orthorhombic SrAg₂In₂(001) slab (space group Pnma) / r²SCAN / work function: 3.17 eV
CoAlSi (space group F-43m) / r²SCAN / mean E_vac for a set of vacancies: -0.01 eV
cubic Ag₃Sn₂Si₃P₆ (space group I4̄3m) / r²SCAN / V/N: 20.1 A^3/atom [measured: volume = 19.60 Å³/atom (diffraction)]
orthorhombic Cs₂BaNb₂O₇ (space group Fmm2) / r²SCAN / magnetization M: 0.00 μB/atom
monoclinic Sr₂P₂Se₆ (space group P2₁/c) / r²SCAN / enthalpy of formation: -1.14 eV atom⁻¹
CuMg2InTe4 (space group I-42m) / GLLB-SC / calculated E_g,dir − E_g (GLLB-SC): 0.00 eV
Ca3MoO6 (space group R-3), (21-34) surface / r²SCAN / E_surf: 0.95 J/m2
tetragonal Ag₂BeSiTe₄(121) slab (space group I4̄) / r2SCAN+rVV10 / E_surf: 0.50 J/m2
cubic CaAg₂In (space group Fm3̄m) / r²SCAN / magnetization M: 0.00 μB/atom
RbHgSbSe3 (space group P21/c), (11-1) surface / r2SCAN+rVV10 / E_surf: 0.34 J/m2
rhombohedral Cu₅Ge(011̄2) slab (space group R32) / PBEsol / E_surf: 1.55 J/m2
trigonal Mg₂ZnO₃ (space group P3̄m1) / r²SCAN / V/N: 9.4 A^3/atom